Simulation summary

r2SCAN run on Mg2ScSn [P4/mmm], -1.2% biaxial strain in the (001) plane finished: average volume per atom = 21.3 Å^3/atom
HSE06 run on SrAg2SnSi [I4mm] finished: average volume per atom = 23.0 Å^3/atom
LDA run on CdCu2In2Se5 [Cm] finished: average volume per atom = 24.4 Å^3/atom
HSE06+D3 run on Cl4Zr [I-42m], at 4 GPa finished: average volume per atom = 25.6 Å^3/atom; vs experiment: Cl4Zr (P2/c) at ambient pressure: volume 27.82 Å³/atom (diffraction)
PET-OMAD-S (machine-learned potential) run on Ag2CdSe2Te2Ti [Fmm2] finished: average volume per atom = 28.4 Å^3/atom
r2SCAN run on AlN2Ti7 [Fm-3m] finished: average volume per atom = 14.2 Å^3/atom
PBEsol run on AgLaSSe2Sr [Cmcm] finished: average volume per atom = 25.2 Å^3/atom
r2SCAN run on RuGa2 [Fddd], at 6 GPa finished: average volume per atom = 13.6 Å^3/atom
HSE06 run on Pd3Si2Zr [P6/mmm] finished: average volume per atom = 15.9 Å^3/atom
vdW-DF2 run on LaY3 [P-6m2] finished: average volume per atom = 35.6 Å^3/atom
r2SCAN run on AgCu8 [I4/mmm] finished: average volume per atom = 12.1 Å^3/atom
EAM (force field) run on AlNi6Zr [P4/mmm], +3% biaxial strain in the (110) plane finished: average volume per atom = 13.0 Å^3/atom
Stillinger-Weber (force field) run on 6H-SZn, at 4.5 GPa finished: average volume per atom = 18.9 Å^3/atom; vs experiment: SZn (16-layer polytype, P63mc) at ambient pressure: volume 19.78 Å³/atom (diffraction)
r2SCAN run on Zr2SiSb3 [P-4m2] finished: average volume per atom = 22.2 Å^3/atom
r2SCAN run on La3Sb2Te [P-3m1] finished: average volume per atom = 35.0 Å^3/atom
optB86b-vdW run on CdPt5P [P4/mmm] finished: average volume per atom = 15.9 Å^3/atom
rev-vdW-DF2 run on GeSi5Sn2 [Pmm2] finished: average volume per atom = 24.1 Å^3/atom
HSEsol run on B2 CoZr [Pm-3m] (remark: not the ground state) finished: average volume per atom = 16.5 Å^3/atom; vs experiment: volume 16.09 Å³/atom (diffraction)
r2SCAN+rVV10 run on cubic perovskite O3SiSr finished: average volume per atom = 9.8 Å^3/atom; vs experiment: O3SiSr (C2/c): volume 14.87 Å³/atom (293 K, diffraction)
LDA run on RuTa3 [Immm] finished: average volume per atom = 16.2 Å^3/atom
PET-MAD-S 1.6 (machine-learned potential) run on Rb2NaInI4 [P2/m] finished: average volume per atom = 43.4 Å^3/atom
PBEsol run on Ca3Se4Sn [P4/mmm], at 0.5 GPa finished: average volume per atom = 25.5 Å^3/atom
SevenNet-0+D3(BJ) (machine-learned potential) run on AlCa2O6Ta [Fm-3m] finished: average volume per atom = 11.4 Å^3/atom
HSEsol run on AuRuSnZn [F-43m] finished: average volume per atom = 15.8 Å^3/atom
BEEF-vdW run on AgEuFSe [P4/nmm] finished: average volume per atom = 20.9 Å^3/atom; vs experiment: volume 19.89 Å³/atom (293 K, diffraction)
HSE06 run on Ir2Li [Fd-3m] finished: average volume per atom = 15.7 Å^3/atom
OFR2 run on NbPd2 [Immm], -1% biaxial strain in the (100) plane finished: average volume per atom = 15.2 Å^3/atom
rVV10 run on Se2I [C2/m] finished: average volume per atom = 31.9 Å^3/atom
PBEsol run on AlKS2 [C2] finished: average volume per atom = 29.7 Å^3/atom
r2SCAN run on HfPd [P21/m] finished: average volume per atom = 18.5 Å^3/atom
optB86b-vdW run on Al3Sr2 [Fdd2] finished: average volume per atom = 27.4 Å^3/atom
PBEsol run on C2GaSiV4 [P-6m2] finished: average volume per atom = 11.3 Å^3/atom